formula, symmetry, case, functional, remark, result, lab value
cubic zinc-blende AlN with 4.17% of the cations substituted by Cr, -, "unstressed, disorder represented by a single Al₄₆Cr₂N₄₈ quasirandom cell", r2SCAN, not checked against measurements, unit-cell parameter a 4.378 Å, -
MoSi2, I4/mmm, "C11b structure, under a constant hydrostatic tension of 2 GPa", RPBE, -, a-axis lattice constant 3.241 Å; cell length c 7.923 Å, "MoSi2 (C11b, I4/mmm) at ambient pressure: a = 3.206, c = 7.846 Å"
"Al₀.₆₇Sc₀.₃₃N (wurtzite), Gd content 4.17% of cation sites", -, "unstressed, disorder represented by a single Al₃₀Sc₁₆Gd₂N₄₈ quasirandom cell", r2SCAN, not checked against measurements, unit-cell parameter a 3.298 Å; cell length c 5.032 Å, -
"Ga-doped layered hexagonal Al₀.₆₇Sc₀.₃₃N (16.7% of cation sites, layers held flat)", -, "pinned to the wurtzite polymorph's (0001) surface mesh, biaxial in-plane strain of -1%, cation disorder from a single Al₂₄Sc₁₆Ga₈N₄₈ SQS", LDA, not checked against measurements, unit-cell parameter a 3.217 Å; cell length c 4.548 Å, -
GaN constrained to the flat-layered hexagonal structure and containing 12.5% Zn on a cation basis plus compensating V_N on 4.17% of the N sublattice, -, "unstressed, disorder represented by a single Ga₄₂Zn₆N₄₆ quasirandom cell", r2SCAN+rVV10, not checked against measurements, unit-cell parameter a 3.333 Å; cell length c 4.641 Å, -
layered hexagonal (held flat) GaN with compensating vacancies on 2.08% of the cation sites and compensating vacancies on 2.08% of the N sites, -, "no external stress, supercell composition Ga₄₇N₄₇", r2SCAN+rVV10, -, unit-cell parameter a 3.310 Å; cell length c 4.682 Å, -
perovskite SrTiO₃:Ce (1 Ce_Ti per 8 f.u.), -, "stress-free, space group R3, pseudocubic axes a ≤ b ≤ c", r2SCAN+rVV10, not checked against measurements, cell parameter a 3.963 Å; b 3.963 Å; unit-cell dimension c 3.963 Å; V/f.u. 62.25 Å3; mean octahedron–anion–octahedron bond angle 163.2 deg; maximum angular distortion of the unit cell from 90° 0.1 deg, -
"Pca2₁ ZrO₂ with 12.5% La on cation sites, compensated by vacancies on 3.12% of O sites", -, "(111) film, biaxial strain ε = 0%, one quasi-random cation arrangement in a Zr₂₈La₄O₆₂ cell", r2SCAN, not checked against measurements; the polar phase is strongly distorted, unit-cell parameter a 5.292 Å; lattice parameter b 5.154 Å; cell length c 5.213 Å, -
"Pca2₁ Hf₀.₅Zr₀.₅O₂ with 6.25% Yb on cation sites, compensated by vacancies on 1.56% of O sites", -, "unstressed, disorder represented by a single Hf₁₅Zr₁₅Yb₂O₆₃ quasirandom cell", r2SCAN+rVV10, not checked against measurements, unit-cell parameter a 5.257 Å; lattice parameter b 5.051 Å; cell length c 5.087 Å, -
ZrCo₂Si₂, I4/mmm, -, r2SCAN, -, a-axis lattice constant 3.719 Å; cell length c 9.6016 Å, -
"Pca2₁ Hf₀.₅Zr₀.₅O₂ with 12.5% Ga on cation sites, compensated by vacancies on 3.12% of O sites", -, "(001) film, biaxial strain ε = +2%, one quasi-random cation arrangement in a Hf₁₄Zr₁₄Ga₄O₆₂ cell", r2SCAN+rVV10, not checked against measurements; the polar phase is strongly distorted, unit-cell parameter a 5.356 Å; lattice parameter b 5.115 Å; cell length c 5.005 Å, -
polar orthorhombic (Pca21) HfO2 with N on 3.12% of the anion sites and compensating vacancies on 1.56% of the O sites, -, "stress-free, Hf32O61N2 cell", HSE06, not checked against measurements, unit-cell parameter a 5.240 Å; lattice parameter b 5.037 Å; cell length c 5.079 Å, -
(001)-oriented SrTiO₃/CaHfO₃ perovskite superlattice, -, "1 and 1 cation planes in turn, stress-free, space group Pc, pseudocubic axes a ≤ b", r2SCAN+rVV10, not checked against measurements, cell parameter a 3.959 Å; b 3.959 Å; unit-cell dimension c 3.938 Å; V/f.u. 61.73 Å3; mean octahedron–anion–octahedron bond angle 155.7 deg; maximum angular distortion of the unit cell from 90° 0.5 deg, -
"Gd-doped layered hexagonal Ga₀.₇₅Sc₀.₂₅N (12.5% of cation sites, layers held flat)", -, "unstressed, disorder represented by a single Ga₃₀Sc₁₂Gd₆N₄₈ quasirandom cell", PBEsol, not checked against measurements, unit-cell parameter a 3.507 Å; cell length c 4.641 Å, -
"TiO₂:Al,P (rutile, 1 Al_Ti + 1 P_Ti in 8 f.u.)", -, "lowest-energy arrangement identified, zero stress, space group P1, ideal rutile cell setting with a ≤ b", LDA, not checked against measurements, cell parameter a 4.519 Å; b 4.571 Å; unit-cell dimension c 2.903 Å; V/f.u. 29.96 Å3; maximum angular distortion of the unit cell from 90° 1.6 deg, -
"Pca2₁ HfO₂ with 3.12% Ba on cation sites, compensated by vacancies on 1.56% of O sites", -, "(111) film, biaxial strain ε = +3%, one quasi-random cation arrangement in a Hf₃₁BaO₆₃ cell", r2SCAN+rVV10, not checked against measurements, unit-cell parameter a 5.328 Å; lattice parameter b 5.085 Å; cell length c 5.118 Å, -
zinc blende GaN with Zn on 12.5% of the cation sites and Ti on 12.5% of the cation sites, -, "stress-free, one quasi-random Ga36Zn6Ti6N48 cell", r2SCAN, not checked against measurements, unit-cell parameter a 4.522 Å, -
Au₅Sn, R32, -, r2SCAN, -, a_hex 5.135 Å; c-axis length of the hexagonal unit cell 14.495 Å, -
"ZnO (wurtzite), Be content 8.33% of cation sites", -, "(0001) film, biaxial strain ε = +1%, one quasi-random cation arrangement in a Zn₄₄Be₄O₄₈ cell", r2SCAN, not checked against measurements, unit-cell parameter a 3.220 Å; cell length c 5.086 Å, -
layered hexagonal (held flat) Al0.67Sc0.33N with compensating vacancies on 4.17% of the cation sites and compensating vacancies on 4.17% of the N sites, -, "stress-free, one quasi-random Al30Sc16N46 cell", PBEsol, -, unit-cell parameter a 3.445 Å; cell length c 4.261 Å, -
CaCu5-type SrCu₅, -, -, RPBE, -, a-axis lattice constant 5.3555 Å; cell length c 4.0972 Å, "a = 5.261, c = 4.058 Å (diffraction)"
perovskite SrTiO3 with 1 Ba for Sr in 8 formula units, -, "stress-free, space group P1, pseudocubic axes a ≤ b ≤ c", LDA, not checked against measurements, cell parameter a 3.861 Å; b 3.862 Å; unit-cell dimension c 3.875 Å; V/f.u. 57.79 Å3; mean octahedron–anion–octahedron bond angle 173.8 deg, -
wurtzite GaN with Zn on 8.33% of the cation sites and Hf on 8.33% of the cation sites, -, "(0001) film at -2% biaxial strain, one quasi-random Ga40Zn4Hf4N48 cell", r2SCAN, not checked against measurements, unit-cell parameter a 3.163 Å; cell length c 5.269 Å, -
hexagonal WC, P-6m2, -, r2SCAN, -, a-axis lattice constant 2.9127 Å; cell length c 2.8357 Å, "a = 2.906, c = 2.836 Å (298 K, grains in Co-bonded hard alloy, nitrided, X-ray diffraction)"